Computed values

AlGa2N2P (space group Imm2), (100) facet, 10.2 Å film by GAM → theoretical band gap 1.8 eV
RaAg2SiSe4 (space group I222), (010) surface, 10.9 Å film by GGA-PBEsol → theoretical band gap 1.1 eV
GdTe2 (space group P4/nmm) by HISS → theoretical band gap 0.0 eV
Mn2FePdNi2 (space group P4mm), (110) surface, 7.7 Å film by HSE06 hybrid DFT → theoretical band gap 0.0 eV
AlAg (space group Fd-3m), (001) facet, 4.0 Å film by r2SCAN meta-GGA → theoretical band gap 0.0 eV
Sr2SbBr (space group I41/amd), (101) facet, 5.8 Å film by HSE06 hybrid DFT → theoretical band gap 1.8 eV
FeCrSr4O6 (space group C2/m) by TM (remark: not the ground state; doubtful: the run may have ended in a false, metastable or unconverged electronic or spin state) → theoretical band gap 0.5 eV
SrAuCuGe2 (space group I-4m2) by HSE06 hybrid DFT → theoretical band gap 0.0 eV
HfScMg, (100) film, about 8 Å thick, with In for the outermost Mg by DFT-LDA → theoretical band gap 0.0 eV
CuCo5 (space group P-6m2), (11-20) facet, 3.7 Å film by r2SCAN meta-GGA → theoretical band gap 0.0 eV
BiTeCl (space group P63mc), sheet, 3 layers by HSE06@PBE → theoretical band gap 0.9 eV [expt.: bulk BiTeCl (polar hexagonal layered, P63mc): band gap = 0.7 eV (optical spectroscopy)]
ordered Mg0.2Zn0.8Pt (space group P4/mmm) by SCAN+rVV10 → theoretical band gap 0.0 eV